DFT results

## Pb4SeTe3 (R-3m, rhombohedral)
PET-MAD-S 1.6 (machine-learned potential) results
volume: 33.7 Å³/atom

## Cu3SbSe4 (I-42m), +3% biaxial strain in the (001) plane
PET-OMAD-S (machine-learned potential) results
volume: 22.4 Å³/atom
observed: unstrained Cu3SbSe4 (I-42m): volume = 22.59 Å³/atom (diffraction)

## Mn2ZnS3 (C2/m, monoclinic), ordered variant in Immm
vdW-DF2 results
remark: not the ground state
magnetic moment: 1.47 μB/atom

## marcasite FeS2, (001) plane strained biaxially by +1%
DFT-LDA results
energy relative to the unstrained cell: 2.976 meV/atom
mean in-plane stress, positive in tension: 3.837 GPa